Calculated properties

K2RbBiI6 (space group Fm-3m) by LDA => average volume per atom 48.9 Å^3/atom
GeS (space group Cmcm) by rev-vdW-DF2 => average volume per atom 20.2 Å^3/atom [measured: GeS (Pnma): volume = 20.48 Å³/atom (diffraction)]